Computed values

DFT (PBEsol) predicts that MgCd₂Te₃ (No. 156) (remark: doubtful) has a static dielectric constant of 10.4. GW (G0W0@LDA) predicts that cubic BaTiO₃ has a calculated smallest direct gap of 3.291 eV. When it is measured, the band gap is 3.41 eV (thermal gap from high-temperature equilibrium conductivity (above 600 C), conductivity minimum vs PO2). rev-vdW-DF2 gives WMoSe₂Te₂ (No. 6) a density of states within about 0.4 eV of the Fermi level of 0.306 states/eV per atom. PET-OMat-S+D3(BJ) (machine-learned potential) predicts that epsilon-InSe (No. 187) has a bulk modulus of 29 GPa. In experiments on InSe (phase not stated), the bulk modulus is 24 GPa. PBE+D3(BJ) gives SnCdO₂ (No. 38) a formation energy of -1.14 eV per atom. BLYP gives RuMo3N4 (P63mc) (at 5 GPa) a density of states within about 0.4 eV of the Fermi level of 0.364 states/eV per atom. PBE+D3 gives In₂SeS (No. 187) a formation energy of -0.60 eV per atom. HSE06@PBE predicts that GaAl₅P₆ (No. 156) (at the lattice parameters of GaAl₅As₆) has a calculated smallest direct gap of 2.214 eV. DFT (PBE) gives MgSnN₂ (No. 160) a volume of 14.4 Å³ per atom. DFT (r2SCAN) gives ScGaAl₂N₄ (No. 123) (remark: doubtful) an electron effective mass of 0.28 electron masses. DFT (PBE) predicts that TiCuAl2 (Imm2) has a calculated band gap of 0.00 eV. MACE-MPA-0 (machine-learned potential) predicts that InAlPSb (No. 115) has a formation energy of -0.22 eV per atom. DFT (PBE) gives BaPbZr₂O₆ (No. 123) a bulk modulus of 153 GPa. DFT (PBEsol) gives rock-salt HfN (No. 225) a volume of 11.3 Å³ per atom. In the lab, it shows a volume of 11.53 Å³/atom (diffraction). PET-MAD-S 1.6+D3(BJ) (machine-learned potential) gives MgZnO2 (R3m) (at 2 GPa) a volume of 11.5 Å³ per atom. DFT-LDA predicts that ZrHf₇Si₈ (No. 47) (under 16 GPa pressure) has a calculated band gap of 0.00 eV.